## α-quartz SiO2 (space group P3221)
BKS (force field) results
volume per atom: 12.7 A^3/atom
experiment: volume = 12.56 Å³/atom (diffraction)